Benchmark for EuAgP (P63/mmc)

Lattice constant c
- measured: 8.057 Å (diffraction)
- calculated, DFT (PBEsol): 7.801 Å

Lattice constant a
- measured: 4.395 Å
- calculated, DFT (PBEsol): 4.31 Å

Volume
- measured: 22.46 Å³/atom (diffraction)
- calculated, DFT (PBE): 22.26 Å³/atom
- calculated, DFT (r2SCAN): 22.12 Å³/atom